Nb2Ti2CN3 (Cmmm), -0.75% uniaxial strain along [001]; TPSS; average volume per atom: 10.5 Å^3/atom
InGaAl2N4 (P-42m), +0.8% uniaxial strain along [001]; LDA; orientationally averaged effective hole mass (harmonic average): 0.485 m_e
tetragonal ordered PbS$_{0.5}$Se$_{0.5}$ (P4/mmm); LDA (remark: doubtful: it includes the strain energy of another functional's geometry); energy relative to the Amm2 phase: -39.95 meV atom⁻¹
YNbCoZn (Amm2); revPBE; N(E) within ~0.2 eV of E$_F$: 0.795 states/eV per atom; average Fermi velocity: 2.690 10⁵ m/s
Cu (Fm-3m); PET-OMAD-S (machine-learned potential); average volume per atom: 11.3 Å^3/atom; vs lab value: volume = 11.50 Å³/atom (diffraction)
In2GaAlAs4 (R3m); GFN1-xTB (tight binding); average volume per atom: 24.6 Å^3/atom
InGaAl2O6 (No. 146), +0.8% (0001) biaxial strain; PBE; effective mass of electrons: 0.27 m_e
natisite-type Li$_2$TiGeO$_5$; LDA; effective mass of electrons: 2.36 m_e